{"compound": "Ga2PAs", "space_group": "P3m1", "system": "-3% biaxial strain in the (0001) plane", "method": "GFN1-xTB (tight binding)", "volume [Å³ per atom]": 22.1}
{"compound": "TlCe3", "space_group": "Pm-3m, cubic", "method": "SevenNet-l3i5 (machine-learned potential)", "volume [Å³ per atom]": 28.1}
{"compound": "IrNi7Ge2Si6", "space_group": "Pm", "method": "GGA-PBE", "volume [Å³ per atom]": 12.9}
{"compound": "ZrHf2S3Se3", "space_group": "P3m1, trigonal", "system": "(0001) in-plane biaxial strain of +1.5%", "method": "rev-vdW-DF2", "volume [Å³ per atom]": 24.0}
{"compound": "CsCl-type CoAl", "method": "r²SCAN", "volume [Å³ per atom]": 11.2}
{"compound": "Rb3Ge3Br2ClI6", "space_group": "Cm, monoclinic", "method": "GGA-PBEsol", "volume [Å³ per atom]": 36.8}
{"compound": "3R-WS2", "space_group": "R3m, rhombohedral", "method": "rev-vdW-DF2", "volume [Å³ per atom]": 18.1, "experimental value": "volume 17.74 Å³/atom (diffraction)"}
{"compound": "GeSi3C3Sn", "space_group": "P3m1", "method": "rev-vdW-DF2", "volume [Å³ per atom]": 14.2}
{"compound": "LiPd2Cd", "space_group": "Fm-3m", "method": "r²SCAN", "volume [Å³ per atom]": 15.5}
{"compound": "NiPdPt2Si4", "space_group": "Pm, monoclinic", "method": "PET-OMat-S (machine-learned potential)", "volume [Å³ per atom]": 14.5}
{"compound": "AlGa4P2As3", "space_group": "R3m, rhombohedral", "system": "(0001) in-plane biaxial strain of -2.25%", "method": "PET-OMat-S+D3(BJ) (machine-learned potential)", "volume [Å³ per atom]": 21.1}
{"compound": "HgCdSTe", "space_group": "P3m1, trigonal", "system": "(0001) in-plane biaxial strain of -2%", "method": "PET-OMat-S (machine-learned potential)", "volume [Å³ per atom]": 30.8}
{"compound": "WTa3N4", "space_group": "Imm2, orthorhombic", "system": "(010) in-plane biaxial strain of -2%", "method": "GGA-PBEsol", "volume [Å³ per atom]": 10.2}
{"compound": "Ga3PAs2", "space_group": "P6_3mc, hexagonal", "system": "(10-10) in-plane biaxial strain of -0.8%", "method": "PET-MAD-S 1.6 (machine-learned potential)", "volume [Å³ per atom]": 21.7}
{"compound": "GeSi13", "space_group": "R3m, rhombohedral", "system": "-1% uniaxial strain parallel to [1-100]", "method": "MACE-MPA-0 (machine-learned potential)", "volume [Å³ per atom]": 20.5}
{"compound": "RbNbF3", "space_group": "Pm-3m", "system": "at 12 GPa", "method": "PET-OMat-S (machine-learned potential)", "volume [Å³ per atom]": 15.4}
{"compound": "AlB5N3P3", "space_group": "Cm", "method": "PBE+D3(BJ)", "volume [Å³ per atom]": 11.8}
{"compound": "A15 Nb3Pt", "space_group": "Pm-3n", "system": "at 2 GPa", "method": "LAK", "volume [Å³ per atom]": 18.0, "experimental value": "Nb3Pt (Pm-3n) at ambient pressure: volume 17.13 Å³/atom (diffraction)"}
{"compound": "SnCu2Au", "space_group": "Amm2, orthorhombic", "system": "(001) in-plane biaxial strain of +0.5%", "method": "PET-OMat-S (machine-learned potential)", "volume [Å³ per atom]": 16.5}
{"compound": "CdTe", "space_group": "P6_222, hexagonal", "method": "PET-OMAD-S (machine-learned potential)", "volume [Å³ per atom]": 30.4, "experimental value": "CdTe (F-43m): volume 34.01 Å³/atom (diffraction)"}
{"compound": "AlCuAsCl", "space_group": "R3m, rhombohedral", "system": "(0001) in-plane biaxial strain of -2.4%", "method": "PET-OMat-S (machine-learned potential)", "volume [Å³ per atom]": 21.7}
{"compound": "Hf3N4", "space_group": "I-43d, cubic", "system": "(001) in-plane biaxial strain of +2.4%", "method": "SevenNet-l3i5 (machine-learned potential)", "volume [Å³ per atom]": 15.8}
{"compound": "Ca2KRbF6", "space_group": "Fm-3m, cubic", "system": "+2% uniaxial strain parallel to [001]", "method": "PET-OMat-S (machine-learned potential)", "volume [Å³ per atom]": 18.5}
{"compound": "NbBiBa2O6", "space_group": "P4/mmm, tetragonal", "method": "GGA-PBE", "volume [Å³ per atom]": 16.4}
{"compound": "Sn3Se2Te", "space_group": "P-3m1", "method": "GGA-PBE", "volume [Å³ per atom]": 29.3}
{"compound": "TiZrHf2O8", "space_group": "Pmm2, orthorhombic", "system": "pressure: 4.5 GPa", "method": "MACE-MPA-0 (machine-learned potential)", "volume [Å³ per atom]": 10.9}
{"compound": "beta-Si3N4", "method": "DFT-LDA", "volume [Å³ per atom]": 10.3, "experimental value": "volume 10.40 Å³/atom (295 K, diffraction)"}
{"compound": "SnGeSi2O8", "space_group": "Imm2", "system": "-1% biaxial strain in the (010) plane", "method": "SevenNet-0 (machine-learned potential)", "volume [Å³ per atom]": 9.4}
{"compound": "SnCu6Ge", "space_group": "Pmm2, orthorhombic", "method": "GGA-PBE", "volume [Å³ per atom]": 13.8}
{"compound": "NbGaRb4F12", "space_group": "P-3m1, trigonal", "method": "GGA-PBEsol", "volume [Å³ per atom]": 17.6}
{"compound": "Cu2Au2TeSe", "space_group": "Amm2", "method": "GGA-PBE", "volume [Å³ per atom]": 22.7}
{"compound": "Sn3BaO4", "space_group": "Cm, monoclinic", "method": "rev-vdW-DF2", "volume [Å³ per atom]": 18.5}